Calculated properties

Q: What does GGA-PBEsol give for HgSn<sub>2</sub>MgS<sub>4</sub> (P2/m)?
A: The volume is 21.4 Å³ per atom.

Task: estimate the DFT-LDA result for VLi<sub>3</sub>Se<sub>4</sub> (P-43m).
Answer: volume 26.7 Å³ per atom

Task: estimate the r²SCAN result for In<sub>3</sub>Na<sub>3</sub>Se<sub>2</sub>S<sub>4</sub> (C2/m).
Answer: volume 22.2 Å³ per atom

Q: What does MACE-MPA-0 (machine-learned potential) give for YNbO4 (C2/m)?
A: The volume is 15.9 Å³ per atom.
As measured, YNbO4 (C2/c) has a volume of 12.36 Å³/atom (diffraction).

Q: What does rVV10 give for ScGe<sub>2</sub>InSe<sub>5</sub> (P3m1)?
A: The volume is 25.4 Å³ per atom.

Q: What does MACE-MPA-0 (machine-learned potential) give for MnAu2Ga (Fm-3m)?
A: The volume is 16.8 Å³ per atom.

Q: What does r2SCAN+D3(BJ) give for BaLaTe2 (R-3m) (+1% biaxial strain in the (0001) plane)?
A: The volume is 38.0 Å³ per atom.

Q: What does GGA-PBEsol give for Al<sub>3</sub>NAs<sub>2</sub> (I-4m2)?
A: The volume is 17.7 Å³ per atom.

Q: What does GGA-PBEsol give for Pb<sub>5</sub>S<sub>2</sub>Se<sub>3</sub> (R3m)?
A: The volume is 35.0 Å³ per atom.

Q: What does r²SCAN give for B2 AlRh (Pm-3m)?
A: The volume is 13.2 Å³ per atom.

Task: estimate the HSE result for Rb2NaZnF6 (Fm-3m).
Answer: volume 15.5 Å³ per atom

Q: What does r²SCAN give for Ag<sub>2</sub>GeTe<sub>3</sub> (Imm2)?
A: The volume is 31.4 Å³ per atom.

Task: estimate the r2SCAN+SOC result for Ta<sub>2</sub>ZrHfN<sub>2</sub> (Imma).
Answer: volume 14.3 Å³ per atom

Q: What does SevenNet-0 (machine-learned potential) give for Zr<sub>2</sub>N<sub>2</sub>Te (P6<sub>3</sub>/mmc) (under 5 GPa pressure)?
A: The volume is 16.3 Å³ per atom.

Task: estimate the PET-OMat-S (machine-learned potential) result for Nb<sub>4</sub>Se<sub>3</sub>S (P-6m2).
Answer: volume 17.6 Å³ per atom

Task: estimate the BEEF-vdW result for Ga<sub>3</sub>Al<sub>3</sub>Ni<sub>4</sub>V<sub>2</sub> (I4/mmm).
Answer: volume 13.0 Å³ per atom

Task: estimate the DFT-LDA result for NiIr<sub>3</sub>Si<sub>2</sub> (P-4m2).
Answer: volume 13.9 Å³ per atom

Task: estimate the r²SCAN result for Al<sub>3</sub>NiCo<sub>2</sub> (C2/m).
Answer: volume 11.8 Å³ per atom

Q: What does HSE give for B<sub>5</sub>PAsSb<sub>3</sub> (R3m) (-0.75% (10-10) biaxial strain)?
A: The volume is 15.5 Å³ per atom.

Task: estimate the PET-OMat-S (machine-learned potential) result for LiPdH (P4/mmm).
Answer: volume 10.3 Å³ per atom

Q: What does rev-vdW-DF2 give for Au<sub>2</sub>Zr (I4/mmm)?
A: The volume is 18.7 Å³ per atom.

Task: estimate the vdW-DF3-opt2 result for ZnHgSTe (I2<sub>1</sub>2<sub>1</sub>2<sub>1</sub>) (uniaxially strained by +0.75% along [001]).
Answer: volume 27.1 Å³ per atom

Task: estimate the HSE03+SOC result for damiaoite (In<sub>2</sub>Pt).
Answer: volume 21.9 Å³ per atom
As measured, it has a volume of 21.37 Å³/atom (diffraction).

Q: What does MACE-MPA-0 (machine-learned potential) give for half-Heusler NbCoSb (F-43m)?
A: The volume is 17.5 Å³ per atom.

Q: What does GGA-PBEsol give for ZnCd3S4 (Pm-3m)?
A: The volume is 18.9 Å³ per atom.

Q: What does PBEsol+D3(BJ) give for InGaS3 (Cmc21)?
A: The volume is 21.2 Å³ per atom.

Q: What does MS2 give for LiZrIrGe (F-43m)?
A: The volume is 15.0 Å³ per atom.

Q: What does BEEF-vdW give for KInSTe (Cc)?
A: The volume is 36.1 Å³ per atom.

Q: What does optB86b-vdW give for OsCa<sub>2</sub>O<sub>6</sub> (P-3)?
A: The volume is 11.6 Å³ per atom.

Task: estimate the optB86b-vdW result for HfNbRuZn (I4/mmm).
Answer: volume 16.6 Å³ per atom

Q: What does r²SCAN give for CdSrSi (P6<sub>3</sub>/mmc)?
A: The volume is 26.5 Å³ per atom.

Q: What does r²SCAN give for Sr2OI2 (Ibam)?
A: The volume is 32.2 Å³ per atom.
When it is measured, the volume is 31.09 Å³/atom (173 K, diffraction).